Calculated properties

Compound & Symmetry & Case & experiment & Method & Remark & Result \\
\hline
orthorhombic AlGa₂N₃ & No. 36 & uniaxial strain ε = +1.2% along [010] & AlGa2N3 (alloy, P63mc): band gap 4.09 eV (film, photoluminescence peak) & HSE06@PBE & - & calculated smallest direct gap 3.940 eV \\
1T-HfSe₂ & - & - & smallest direct gap 2.02 eV (1T, reflectivity) & rev-vdW-DF2 & - & calculated smallest direct gap 1.343 eV \\
cubic PtSiV & No. 216 & - & - & PET-OMat-S (machine-learned potential) & - & shear modulus (Hill average) 33.90 GPa; Young's modulus (Hill average) 94.97 GPa; elastic constant C11 234.1 GPa; elastic constant C12 122.6 GPa; elastic constant C44 24.00 GPa; Poisson's ratio (Hill average) 0.401 \\
orthorhombic Al₄Co₂IrNi & No. 25 & - & - & LDA & - & net magnetic moment 0.00 μB/atom \\
ZrGe2SiO8 & Cmmm & -0.8% biaxial strain in the (001) plane & - & PBEsol & - & lattice constant a 6.168 Å; lattice constant b 6.370 Å; lattice constant c 5.943 Å; density 5.583 g/cm³; mean distance to the nearest neighbour 1.859 Å; shortest distance from Ge to its first shell of neighbours 1.885 Å \\
rhombohedral CuSTeZn & No. 160 & - & - & r2SCAN & - & formation energy -0.47 eV/atom \\
rock-salt OSr & - & - & bulk modulus 91.2 GPa & PET-OMAD-S (machine-learned potential) & - & bulk modulus 88 GPa \\
cubic Ga₃Te & No. 225 & - & - & r2SCAN & doubtful & mean Fermi velocity 9.103 10⁵ m/s \\
hexagonal As₂EuIn₂ & No. 194 & uniaxial strain ε = +1% along [11̄00] & unstrained As2EuIn2 (hexagonal, P63/mmc): saturation moment per atom 1.4 μB (single crystal, in a saturating field, 5 K, SQUID magnetisation) & PBEsol & - & net magnetic moment 1.40 μB/atom \\
SiC & P-6m2 & +2% uniaxial strain along [1-100], other dimensions held & - & r2SCAN+rVV10 & - & lowest optical phonon at the zone centre (negative if imaginary) 60.23 cm⁻¹ \\
monoclinic Hf₄N₇NbZr₂ & No. 12 & uniaxial strain ε = +1.5% along [001] & - & PBE & - & volume 11.8 Å³/atom \\
Ruddlesden-Popper O₄Sr₂Zr & - & - & - & rigid-ion Morse (force field) & - & lowest optical phonon at the zone centre (negative if imaginary) 73.37 cm⁻¹ \\
tetragonal B₂NP & No. 115 & - & - & r2SCAN & - & volume 8.7 Å³/atom \\
trigonal Se₃TaTeW & No. 156 & - & - & LDA & - & density of states within about 0.2 eV of the Fermi level 0.628 states/eV per atom \\
trigonal Mg₂O₃Zn & No. 164 & uniaxial strain ε = -1.5% along [0001] & - & r2SCAN & without LO-TO splitting & highest zone-center phonon frequency 640 cm-1 \\
monoclinic Cl₈ScTa & No. 3 & under +6.75% shear between [010] and [100] & - & GLLB-SC & - & calculated band gap 3.81 eV \\
TiNb3O8 & Immm & at 4 GPa & - & PBEsol & - & volume 11.2 Å³/atom \\
A15 GeV₃ & - & - & volume 13.65 Å³/atom (diffraction) & PBE & - & volume 13.5 Å³/atom \\
tetragonal B₂C₂La & No. 127 & +2% (001) biaxial strain & unstrained B2C2La (P4/mbm): volume 11.55 Å³/atom (diffraction) & PET-OMat-S (machine-learned potential) & - & volume 11.9 Å³/atom \\
orthorhombic SSn₈Te₇ & No. 47 & - & - & PBEsol & - & density 6.463 g/cm³; mean distance to the nearest neighbour 3.061 Å; lattice constant a 4.387 Å; lattice constant b 8.810 Å; lattice constant c 12.46 Å; mean distance from the Sn site to its 6 nearest neighbours 3.112 Å \\
hexagonal O₉Sr₄V₂ & No. 176 & - & - & PBE+U & - & lattice constant a 5.758 Å; lattice constant c 15.64 Å \\
tetragonal CaO₆SrTi₂ & No. 121 & -3% (001) biaxial strain & - & optB88-vdW & doubtful & mean electron effective mass 0.95 m_e \\
orthorhombic HfO₄Zr & No. 50 & - & - & SevenNet-0 (machine-learned potential) & - & formation energy -3.44 eV/atom \\
rhombohedral LiSbTe₂ & No. 160 & - & - & PBE & - & hole mass (harmonic mean over directions) 0.177 m_e \\